## Hf3VCo4Si4 (Pm)
SevenNet-0 (machine-learned potential) results
polycrystalline shear wave velocity: 2.425 km s⁻¹
θD^el: 338.9 K

## strontium orthostannate (Sr2SnO4) (Cmce), S atom occupying an O lattice site (4-fold site), 1 in 16
DD-r²SCANH results
computed max. energy gap near EF: 4.864 eV
computed energy gap between occupied and unoccupied states: 4.864 eV
expt.: undoped Sr2SnO4 (Cmce): optical gap = 4.6 eV (roughly, at an unstated temperature, by optical absorption)

## NbMoSe3Te (P-3m1), As substituting for Se (site 3 of 3), 1 in 18
HSE results
N(E) within ~0.4 eV of EF: 0.441 states/eV per atom

## TiAgIn (C2/m)
r²SCAN results
N(E) within ~0.2 eV of EF: 0.447 states/eV per atom
spin polarization near the Fermi level: 21.43 %
largest atomic spin magnetic moment: 0.965 μB

## ilmenite nickel(II) titanate (R-3), Bi atom occupying a Ti lattice site, 12.5% Bi
PBEsol+DMFT results
remark: not the ground state
largest paramagnetic-state d-shell local moment at long times: 1.837 μB
maximum equal-time d-shell moment: 1.884 μB

## ScZr5Ru4 (P4/mmm)
PET-OMat-S (machine-learned potential) results
atomic volume: 18.7 Å3/atom

## Sc2S3 (C2/c), P substituting for S (site 1 of 2), 1 in 30
TASK results
net spin magnetic moment per cell: 1 μB
largest atomic spin magnetic moment: 0.381 μB

## TlTaF6 (R-3m)
SevenNet-0 (machine-learned potential) results
bulk modulus: 20 GPa

## NbW3S5Te3 (P3m1)
HISS results
N(E) within ~0.4 eV of EF: 0.207 states/eV per atom

## Ti2TaAl3 (Cmmm), neutral Al vacancy (next to 4 Al, 4 Ta and 4 Ti), 36-atom cell, from the pure elements
MACE-MPA-0 (machine-learned potential) results
formation energy E_f: 2.78 eV

## SrCa2Au3 (P4/mmm), (110) surface, 10.3 Å film
r²SCAN+SOC results
remark: doubtful: it includes the strain energy of another functional's geometry
specific surface energy: 0.66 J/m²

## β-As2Te3 (R-3m), B substituting for Te (6-fold site), 1 in 21
r²SCAN+D3(BJ) results
remark: doubtful: a label or description may not fit the structure that was computed
⟨d⟩ from the doped site to its 6 NNs: 2.584 Å

## NbSn2 (I4/mmm), (100) surface, 5.4 Å film
r²SCAN results
vacuum work function: 4.45 eV

## MgBi2Te4, 2D form
PBEsol+D3 results
computed max. energy gap near EF: 1.004 eV
computed energy gap between occupied and unoccupied states: 1.004 eV

## K2MnI5 (I4mm), (100) surface, 4.2 Å film
GGA-PBEsol results
CBM depth below vacuum: 4.98 eV

## Si7C (Pm), As substituting for Si (site 2 of 7), 1 in 28
r²SCAN results
N(E) within ~0.4 eV of EF: 0.134 states/eV per atom

## Pb3Bi2S6 (C2/m)
r²SCAN results
a-axis length: 13.62 Å
lattice parameter b: 4.097 Å
lattice parameter c: 21.12 Å
conventional unit cell angle β: 92.69 deg
expt.: a = 13.511, b = 4.085, c = 20.649 Å (crystal structure refinement, on the paper's own axes)

## Ir4Sn3Pb (Imm2)
r²SCAN results
density: 13.91 g cm⁻³
mean nearest-neighbor separation: 2.700 Å
a-axis length: 4.032 Å
lattice parameter b: 11.33 Å
lattice parameter c: 6.964 Å
average distance from Sn to its 6 nearest neighbors: 2.706 Å

## Zr3AlN (Cmcm), (110) surface, 12.8 Å film
r²SCAN results
vacuum work function: 3.28 eV

## ZrTeHI, 2D form
GGA-PBEsol results
remark: doubtful
ionisation energy: 4.31 eV

## Fe2Co3Pt4 (C2/m)
GGA-PBEsol results
E_form: -0.11 eV per atom

## Ti2Cr2CN3 (R-3m), neutral Cr antisite on the Ti site, 32-atom cell, from the pure elements
GGA-PBEsol results
formation energy E_f: 2.56 eV

## Na3TeF (R-3m), Sb atom occupying a Te lattice site, 1 in 7
GGA-PBEsol results
net spin magnetic moment per cell: 1 μB
largest atomic spin magnetic moment: 0.210 μB

## Ga4AlN2As3 (Cm)
r²SCAN results
a-axis length: 6.407 Å
lattice parameter b: 3.692 Å
lattice parameter c: 15.32 Å
density: 5.171 g cm⁻³
mean nearest-neighbor separation: 2.146 Å
average distance from As to its 4 nearest neighbors: 2.374 Å

## TlAsS2 (P-1), 2D form, 2 layers
rev-vdW-DF2 results
ionisation energy: 5.00 eV

## CsNiI3 (P6_3/mmc), (10-10) surface, 20.5 Å film
PBEsol+DMFT results
remark: not the ground state
largest paramagnetic-state d-shell local moment at long times: 1.884 μB
maximum equal-time d-shell moment: 1.918 μB

## Sr2Au3Al6 (P-62m), (10-10) surface, 6.9 Å film
r²SCAN+SOC results
computed band gap: 0.00 eV

## AgP2F12, As atom occupying a P lattice site in a sheet, 1 in 6
PET-OMat-S (machine-learned potential) results
substitutional energy: 2.85 eV

## Rh8Al (I4/mmm), (110) surface, 11.3 Å film
r²SCAN results
specific surface energy: 2.37 J/m²

## Ca2Pd2Si (Fdd2), Hf atom occupying a Ca lattice site, 1 in 12
HSE results
N(E) within ~0.4 eV of EF: 0.380 states/eV per atom

## Ti3Co (Imm2), (100) surface, 7.1 Å film
HSE results
vacuum work function: 3.61 eV

## CoNiAuAgSn4 (Cm)
HSE results
N(E) within ~0.4 eV of EF: 0.385 states/eV per atom
ΔE_mix vs. C2/m Ni2AuAgSn4 and C2/m Co2AuAgSn4: 1.039 meV per atom